First-principles data

[HSE] NbWSnP (niobium tungsten tin phosphide) (Imm2): computed energy band gap = 0.00 eV
[DD-PBE0] KB3S5 (P1), -2.4% strain applied along the [010] axis: computed energy band gap = 4.30 eV
[HSE] CsCdP (P-6m2): computed energy band gap = 0.95 eV
[HISS] intermetallic LaPd4Zn (Cmmm), -4.5% biaxial strain parallel to (100), zero out-of-plane strain: computed energy band gap = 0.00 eV
[PBEsol+D3] In4Ga2P3As3 (P3m1), 4 GPa: computed energy band gap = 0.20 eV
[HSE] intermetallic Pd7Cu (Fm-3m): computed energy band gap = 0.00 eV
[GGA-PBEsol] Mg2HfZrN4 (magnesium hafnium zirconium nitride) (P2/m), biaxial ε_∥ = +1.2%, (010) plane: computed energy band gap = 1.05 eV
[HSE] CaSrNF (R3m): computed energy band gap = 2.64 eV
[RS-DDH] Zn3MoO6 (R3): computed energy band gap = 3.40 eV
[PBEsol+SOC] intermetallic HfFe5 (Cmmm): computed energy band gap = 0.00 eV
[vdW-DF3-opt2] Tl2Ga2S3Se (R3m) (remark: doubtful: the gap is so narrow that the bands may be crossed or inverted): computed energy band gap = 0.11 eV
[GGA-PBEsol] intermetallic HgPd2Cu3 (P-3m1): computed energy band gap = 0.00 eV
[evGW0@r²SCAN] CdZn3Te4 (cadmium zinc telluride) (R3m), +4.5% strain applied along the [11-20] axis: computed energy band gap = 2.09 eV
[HSE] LaTlO3 (lanthanum thallium oxide) (P6_3/mmc), in the unit cell of LaInO3: computed energy band gap = 2.48 eV
[r²SCAN+D4] 2H-silicon carbide (P6_3mc), +4.5% [1-100]/[11-20] shear strain: computed energy band gap = 2.43 eV [experimental value: unstrained SiC (2H, P63mc): band gap 3.3 eV (298 K, indirect, approximate)]
[TASK] AlInGaBSb3As (Pm): computed energy band gap = 0.00 eV
[HISS] intermetallic Ta3Cr (Immm): computed energy band gap = 0.00 eV
[HLE17] AgCNS (R3m), uniaxial ε_[1-100] = +1.5%, ε_⊥ = 0: computed energy band gap = 3.75 eV [experimental value: AgCNS (C2/c): band gap 3.4 eV (powder, nanostructure, diffuse reflectance)]
[N12-SX] TiMo3S4Te4 (P3m1), +1% strain applied along the [11-20] axis: computed energy band gap = 0.00 eV
[r²SCAN] Sn3GeSe4 (Cm), 1.5 GPa: computed energy band gap = 0.95 eV
[HSE] MgRh2Si (Fm-3m): computed energy band gap = 0.00 eV
[LDA] La4Se5S (P-1): computed energy band gap = 1.45 eV
[GGA-PBEsol] Rb2LiIrBr6 (P-3m1), -2.4% biaxial strain in the (11-20) plane: computed energy band gap = 1.49 eV
[GGA-PBEsol] intermetallic Ta4AlW5 (P4/mmm), biaxial ε_∥ = +0.5%, (001) plane: computed energy band gap = 0.00 eV